Task: estimate the r2SCAN meta-GGA result for FeNi$_{3}$Pt$_{4}$ (I4/mmm).
Answer: ω$_{p}$ 5.92 eV, square root of the mean-square Fermi velocity 4.52 ×10⁵ m/s, product of resistivity and mean free path 8.50 ×10⁻¹⁶ Ω m², minimum plasma frequency 5.27 eV, ω$_{p}$,max 6.22 eV and ρλ along the most favorable axis 7.54 ×10⁻¹⁶ Ω m²

Q: What does r2SCAN meta-GGA give for MgTi$_{3}$ (P-6m2)?
A: The reflection dip wavelength λ$_{dip}$ is 480 nm and the dip reflectance is 50 %.

Q: What does r2SCAN+rVV10 give for C$_{6}$H$_{12}$N$_{2}$O$_{5}$S (P-1)?
A: The hole effective mass at 5° from [110] is 18 mₑ.

Task: estimate the r2SCAN meta-GGA result for Ge$_{2}$Pd$_{4}$Si$_{2}$Zr$_{3}$ (Immm).
Answer: 4d-projected local density of states at the Fermi level per eV per zirconium atom 0.24, 4d-projected local density of states at the Fermi level per eV per palladium atom 0.11, 4s-projected local density of states at the Fermi level per eV per germanium atom 0.003, 4p-projected local density of states at the Fermi level per eV per germanium atom 0.042 and 3p-projected local density of states at the Fermi level per eV per silicon atom 0.16

Q: What does r2SCAN+rVV10 shifted to the HSE06 gap give for Cs3Ho2TmSe6 (C2/m)?
A: The RI (long-wavelength limit) is 2.28, the high-frequency dielectric constant ε$_{∞}$ is 5.21, the real refractive index (589 nm) is 2.42, the birefringence Δn at long wavelengths is 0.063, the Δn at 589 nm is 0.088 and the V-number is 12.

Q: What does r2SCAN meta-GGA give for P$_{2}$PtSr (P2/m)?
A: The Pt 5d PDOS per atom integrated over occupied states is 8.9, the occupied Pt 5d band centre relative to E$_{F}$ is -4.20 eV, the P 3p PDOS per atom integrated over occupied states is 3.9 and the occupied P 3p band centre relative to E$_{F}$ is -4.10 eV.

Q: What does r2SCAN+U give for O$_{3}$VY (Imma)?
A: The effective mass of holes in the a direction is 5.0 mₑ, the hole eff. mass (c direction) is 5.6 mₑ and the b-axis hole effective mass is 22 mₑ.

Q: What does r2SCAN meta-GGA give for Eu$_{5}$Si$_{3}$ (I4/mcm)?
A: The product of resistivity and electron mean free path along the least favourable axis is 121 ×10⁻¹⁶ Ω m² and the spin polarization P of the electric current is -11 %.

Task: estimate the r2SCAN meta-GGA result for CaBiF5 (C2/c).
Answer: volume per atom 18.6 Å³/atom

Q: What does r2SCAN meta-GGA give for GaS (P-6m2)?
A: The r2SCAN gap without SOC is 1.95 eV.
As measured, GaS (layered hexagonal, P63/mmc) has a band gap of 2.52 eV (photoconductivity spectroscopy).

Q: What does r2SCAN+rVV10 give for Y6SiTe3S2 (C2/m)?
A: The bare Drude plasma energy is 3.52 eV, the minimum principal-axis bare plasma energy ħω_p,min is 2.39 eV, the position of the lowest plasmon resonance is 16.43 eV, the solar absorptance at zero transmittance is 57 %, the daylight transmittance of a 10 nm film is 49 % and the energy width ΔE of the hyperbolic window is 0.61 eV.

Task: estimate the r2SCAN meta-GGA result for B$_{3}$NiTa$_{2}$ (Fmmm).
Answer: real dielectric function ε$_{1}$(633 nm) 7.0 and imaginary relative permittivity (2nk) at 633 nm 18